Calculations on Rb₂AgCuF₆ [I4/mmm, tetragonal] with r2SCAN meta-GGA yield a max. atomic moment of 1.04 Bohr magnetons, a μ_0M_s of 0.00 T and a lowest energy among non-FM spin configurations, referenced to FM of -52 meV per magnetic atom.
With HSE06 hybrid DFT, we obtain for Sr5NbN5 [Pbcm] a theoretical electronic band gap of 2.11 eV.
Calculations on V₂MoB₆ [P6/mmm, hexagonal] with DFT (PBE) yield an enthalpy of formation of -0.59 eV per atom.
In the lab, Na2Cu(OH)4 (Pna21) shows a volume of 9.28 Å³/atom (diffraction). Calculations on Na₂Cu(OH)₄ [P2₁/c, monoclinic] with r2SCAN meta-GGA yield a volume of 9.5 Å^3/atom.
When Sr2CrOsO6 (R-3) is measured, the saturation moment per atom is 0.022 μB (polycrystal, 4.5 K, vibrating-sample magnetometry up to 35 T). Calculations on Sr2CrOsO6 [Fm-3m] with DFT (PBE) yield a net magnetic moment μ of 0.00 μ_B/atom.
Calculations on ZnIn₂At₄ [P2₁, monoclinic] with r²SCAN+rVV10 yield a volume of 40.2 Å^3/atom.
With r2SCAN meta-GGA, we obtain for cubic double perovskite Ba₂MgReO₆ a max. atomic moment of 0.47 Bohr magnetons and a spin polarization ratio at the Fermi energy (absolute value) of 100 %.
With r2SCAN meta-GGA, we obtain for Ti2CAs [P63/mmc] an enthalpy of formation of -1.01 eV per atom.
Calculations on CsCaSbSe₄ [P2₁, monoclinic] with r²SCAN+rVV10 yield a density of 4.35 g/cm³, a ΔE vs. competing phases of 51 meV/atom and an atomization energy per atom of 3.48 eV per atom.
Calculations on OsSbAs [P2/m, monoclinic] with r2SCAN meta-GGA yield a bulk modulus B of 154 GPa.
Calculations on Ba₂InOsO₆ [Fm3̄m, cubic] with r2SCAN meta-GGA yield an enthalpy of formation of -2.24 eV per atom.
With r2SCAN meta-GGA, we obtain for GdNiSb [F-43m] a volume of 21.6 Å^3/atom.
Calculations on Si₃P₂H₆ [I2₁3, cubic] with r2SCAN meta-GGA yield a high-frequency dielectric constant ε∞ (r2SCAN) of 2.80.
Calculations on Sr2PaN2 [P-3m1] with isotropic Eliashberg theory in PBEsol yield a superconducting Tc within the isotropic approximation to Eliashberg theory of 0.3 K.
Calculations on IrSeBr [F4̄3m, cubic] with HSE06 hybrid DFT yield a theoretical Eg (direct) of 1.95 eV.
With PBEsol, on the structure from r²SCAN, of the electrons alone, at long wavelengths, we obtain for MgAu(CN)₃ [P2₁/m, monoclinic] an index of refraction (GGA-PBEsol) of 1.945 and a PBEsol-calculated refractive-index anisotropy Δn of 0.180.
Calculations on Na₂MgF₄ [I4/mmm, tetragonal] with r²SCAN0 yield a volume of 12.1 Å^3/atom.
With r²SCAN+rVV10, we obtain for AgNiCl₃ [R3̄c, rhombohedral] a maximum altermagnetic spin splitting of 0.11 eV and an energy of the lowest non-altermagnetic order relative to the lowest altermagnetic order of 39.7 meV per magnetic atom.
With r2SCAN meta-GGA, we obtain for AcMnSiF [P4/nmm] a volume of 19.7 Å^3/atom.
Calculations on Na₂AgBi [Cmcm, orthorhombic] with r2SCAN meta-GGA yield an enthalpy of formation of -0.36 eV per atom.
With r²SCAN+rVV10, we obtain for Cs₂ReF₆ [P3̄m1, trigonal] a current spin polarization along the optimal direction of 0.0 %, a maximum altermagnetic spin splitting of 0.00 eV and an average altermagnetic (AM) splitting of opposite-spin bands of 0.000 eV.
With r2SCAN meta-GGA, we obtain for Ca₂Ni₃Si₆ [Cmmm, orthorhombic] a net magnetic moment μ of 0.00 μ_B/atom.
Calculations on RbAu₃Te₂ [P3̄m1, trigonal] with r²SCAN+rVV10 yield a bulk modulus B of 18 GPa.
Calculations on GaOCl [Cmcm, orthorhombic] with HSE06 hybrid DFT yield a theoretical Eg (direct) of 5.41 eV.
With r2SCAN meta-GGA, we obtain for GdRh₃Si₂ [P6/mmm, hexagonal] a shear modulus G of 108.1 GPa and a tensile modulus of 272 GPa.
With r²SCAN+D4, we obtain for SbCl5 [C2/c] a density of 2.73 g/cm³ and a ΔE vs. competing phases of 24 meV/atom.
Calculations on TcF₄ [Cmce, orthorhombic] with r2SCAN meta-GGA yield a max. atomic moment of 1.56 Bohr magnetons, a μ_0M_s of 0.00 T and a lowest energy among non-FM spin configurations, referenced to FM of -43 meV per magnetic atom.
Calculations on GdNiZnGa₃ [Cmcm, orthorhombic] with r2SCAN meta-GGA yield a net magnetic moment μ of 0.00 μ_B/atom.
Calculations on Na4Mn2P2O [I4mm] with r2SCAN meta-GGA yield a net magnetic moment μ of 0.00 μ_B/atom.
With r²SCAN+U, we obtain for BaCe₂ThO₆ [P3̄m1, trigonal] a theoretical electronic band gap of 0.77 eV.
Calculations on KAgPdBr₆ [R3, rhombohedral] with r²SCAN+rVV10 yield a net magnetic moment μ of 0.00 μ_B/atom.
Calculations on LiMg2GaSe4 [I-4] with HSE06 hybrid DFT yield a volume of 24.8 Å^3/atom.